- InGeSb in R-3m: PBEsol (remark: doubtful: two programs disagree under PBEsol; metallic, and in good metals electrons carry most of the heat; the lattice part leaves out scattering by electrons, so may be too high) average lattice thermal conductivity at 300 K 4.997 W/m·K, c-axis phonon thermal conductivity κph at T = 300 K 4.679 W/m·K
- ordered SrBr₀.₂₅Cl₁.₇₅ in P-43m: r²SCAN average lattice thermal conductivity at 300 K 1.682 W/m·K, average lattice thermal conductivity of the isotopically pure crystal at 300 K 1.688 W/m·K
- ordered Ba₀.₅Sr₀.₅Te in P4/mmm, P = 2 GPa: PET-OMAD-S (machine-learned potential) average lattice thermal conductivity at 300 K 7.423 W/m·K, κph(300 K) perpendicular to the c axis 7.866 W/m·K, c-axis phonon thermal conductivity κph at T = 300 K 6.537 W/m·K, average lattice thermal conductivity of the isotopically pure crystal at 300 K 7.550 W/m·K
- α-tin(II) sulfide, (100) plane strained biaxially by +1%: PET-OMAD-S (machine-learned potential) (remark: doubtful: it relaxed to a cell whose proportions differ from the given one's by over 8%) average lattice thermal conductivity at 300 K 1.704 W/m·K, average lattice thermal conductivity of the isotopically pure crystal at 300 K 1.723 W/m·K [measured: unstrained SnS (Pnma): thermal conductivity 2.42 W/(m K) (single crystal, 300 K, light flash and DSC)]